Simulation summary

PBEsol+SOC gives TiMoGe₂ (P-6m2, No. 187) a density of states within about 0.2 eV of the Fermi energy of 0.601 states/eV per atom and a ⟨v_F⟩ of 3.500 10⁵ m/s. DFT (PBE) predicts that KScPb₂O₆ (Amm2, No. 38) (at 10 GPa) has a density of states within about 0.2 eV of the Fermi energy of 0.030 states/eV per atom. DFT (r2SCAN) predicts that a sheet of HfTiMoS6 (on the lattice of HfSnMoS6) has a density of states within about 0.2 eV of the Fermi energy of 0.422 states/eV per atom, a spin polarization near the Fermi level of 100 % and a maximum atom-resolved spin moment of 1.636 Bohr magnetons. DFT (PBE) gives Fe₂PtPd (P4/mmm, No. 123) (-2% equibiaxial strain in (100)) a density of states within about 0.2 eV of the Fermi energy of 0.613 states/eV per atom, a ⟨v_F⟩ of 4.244 10⁵ m/s, a spin polarization near the Fermi level of -49.36 %, a maximum atom-resolved spin moment of 2.894 Bohr magnetons, an elastic strain energy of 8.478 meV/atom and an average in-plane stress (tensile positive) of -5.232 GPa. DFT (PBE) predicts that a sheet of AlVTe4 (remark: not the ground state) has a density of states within about 0.2 eV of the Fermi energy of 0.572 states/eV per atom, a spin polarization near the Fermi level of 45.50 % and a maximum atom-resolved spin moment of 1.054 Bohr magnetons. r2SCAN+rVV10 predicts that GaBBi₂ (P3m1, No. 156) (-0.8% equibiaxial strain in (0001)) has a density of states within about 0.2 eV of the Fermi energy of 0.203 states/eV per atom. DFT (LDA) gives ordered Zr₀.₅Ti₀.₅Se₂ (P2/m, No. 10) a density of states within about 0.2 eV of the Fermi energy of 0.227 states/eV per atom. r2SCAN+rVV10 predicts that WTiSSe₃ (P3m1, No. 156) has a density of states within about 0.2 eV of the Fermi energy of 0.144 states/eV per atom. DFT (r2SCAN) gives ordered GaP₀.₅Sb₀.₅ (R3m, No. 160) a density of states within about 0.2 eV of the Fermi energy of 0.016 states/eV per atom. DFT (LDA) gives Cd₃SeTe₂ (P-3m1, No. 164) a density of states within about 0.2 eV of the Fermi energy of 0.382 states/eV per atom. DFT (r2SCAN) predicts that Cu2PbSnTe5 (P3m1) has a density of states within about 0.2 eV of the Fermi energy of 0.544 states/eV per atom. revPBE predicts that FePtNi₆ (Pmm2, No. 25) has a density of states within about 0.2 eV of the Fermi energy of 1.239 states/eV per atom, a spin polarization near the Fermi level of -70.23 % and a maximum atom-resolved spin moment of 2.921 Bohr magnetons. DFT (PBEsol) predicts that MoP (P-6m2, No. 187) (+1.2% equibiaxial strain in (0001)) has a density of states within about 0.2 eV of the Fermi energy of 0.414 states/eV per atom, a ⟨v_F⟩ of 5.943 10⁵ m/s, an elastic strain energy of 4.849 meV/atom and an average in-plane stress (tensile positive) of 4.615 GPa. DFT (PBEsol) gives Pd₃Co₃Si₂Ge (Pm, No. 6) a density of states within about 0.2 eV of the Fermi energy of 0.800 states/eV per atom, a spin polarization near the Fermi level of -45.03 % and a maximum atom-resolved spin moment of 1.053 Bohr magnetons. DFT (PBEsol) predicts that FeCoB₂ (P2₁/m, No. 11) has a density of states within about 0.2 eV of the Fermi energy of 0.480 states/eV per atom and a maximum atom-resolved spin moment of 0.818 Bohr magnetons. r2SCAN+rVV10 predicts that rocksalt NbC (in the unit cell of NbN) has a density of states within about 0.2 eV of the Fermi energy of 0.343 states/eV per atom and a ⟨v_F⟩ of 8.621 10⁵ m/s. RPBE predicts that Cd₃CSe (Pmmm, No. 47) has a density of states within about 0.2 eV of the Fermi energy of 0.146 states/eV per atom. DFT (PBE) predicts that Ti (Fm-3m, No. 225) has a density of states within about 0.2 eV of the Fermi energy of 1.718 states/eV per atom and a ⟨v_F⟩ of 3.392 10⁵ m/s. DFT (PBE) predicts that PdAu₂Cu₃Sn₂ (Pm, No. 6) has a density of states within about 0.2 eV of the Fermi energy of 0.289 states/eV per atom. rev-vdW-DF2 gives Ga₂AsCl (P-6m2, No. 187) (in the unit cell of Ga₂PCl) a density of states within about 0.2 eV of the Fermi energy of 0.350 states/eV per atom. DFT (PBEsol) gives HfTa₂NbC₄ (I4/mmm, No. 139) (+1.5% equibiaxial strain in (110)) a density of states within about 0.2 eV of the Fermi energy of 0.296 states/eV per atom, an elastic strain energy of 10.20 meV/atom and an average in-plane stress (tensile positive) of 9.668 GPa. DFT (PBE) predicts that Li₂IrOsO₆ (R-3, No. 148) ((0001) plane strained biaxially by -3%, remaining dimensions unchanged) has a density of states within about 0.2 eV of the Fermi energy of 0.421 states/eV per atom, an elastic strain energy of 22.43 meV/atom and an average in-plane stress (tensile positive) of -11.97 GPa. DFT (PBE) gives L12-ordered Fe₃Pt (at 3 GPa) a density of states within about 0.2 eV of the Fermi energy of 1.038 states/eV per atom, a ⟨v_F⟩ of 3.013 10⁵ m/s, a spin polarization near the Fermi level of -63.64 % and a maximum atom-resolved spin moment of 2.736 Bohr magnetons. Experiment gives Fe3Pt (Pm-3m) at ambient pressure an ordered moment of 2.7 μB (for Fe). PBE+D3(BJ) predicts that HfZrNbS₆ (P3m1, No. 156) (shear strain of +1.2% between the [1-100] and [11-20] directions) has a density of states within about 0.2 eV of the Fermi energy of 0.296 states/eV per atom, an elastic strain energy of 0.540 meV/atom and a σ_shear of 0.715 GPa. AM05+SOC predicts that Sn₃As₂ (Pn-3m, No. 224) (remark: doubtful: the k-mesh, or the interpolation on it, may be too coarse) has a density of states within about 0.2 eV of the Fermi energy of 0.282 states/eV per atom. AM05 predicts that NiAl3 (R-3m) has a density of states within about 0.2 eV of the Fermi energy of 0.310 states/eV per atom and a ⟨v_F⟩ of 6.950 10⁵ m/s. DFT (PBEsol) predicts that CsCl-type NiMn has a density of states within about 0.2 eV of the Fermi energy of 0.762 states/eV per atom, a ⟨v_F⟩ of 3.456 10⁵ m/s, a spin polarization near the Fermi level of -65.03 %, a maximum atom-resolved spin moment of 3.428 Bohr magnetons, an intraband plasma frequency ω_p (isotropic average) of 5.588 eV and a directionally averaged resistivity–mean free path product of 7.691 10⁻¹⁶ Ω m². optB86b-vdW predicts that Au (Fm-3m, No. 225) has a density of states within about 0.2 eV of the Fermi energy of 0.288 states/eV per atom, a ⟨v_F⟩ of 13.35 10⁵ m/s, a polycrystalline shear modulus in the Voigt-Reuss-Hill approximation of 21.59 GPa, a Young's modulus (Voigt–Reuss–Hill average) of 61.97 GPa, an elastic stiffness coefficient c11 of 174.8 GPa and an elastic stiffness coefficient c12 of 151.0 GPa. Measurements on it find a shear modulus of 28 GPa (hard), a Young's modulus of 78 GPa (fcc), a C11 of 186 GPa (fcc) and a C12 of 157 GPa (fcc). DFT (LDA) predicts that a two-dimensional crystal of NbS₂ has a density of states within about 0.2 eV of the Fermi energy of 0.874 states/eV per atom. optB88-vdW gives C54-TiSi₂ a density of states within about 0.2 eV of the Fermi energy of 0.376 states/eV per atom. DFT (PBEsol) predicts that Li4AgAlSn2 (C2/m) has a density of states within about 0.2 eV of the Fermi energy of 0.251 states/eV per atom. PBE+SOC gives ordered Zr₀.₅Ti₀.₅N (P-6m2, No. 187) a density of states within about 0.2 eV of the Fermi energy of 0.276 states/eV per atom.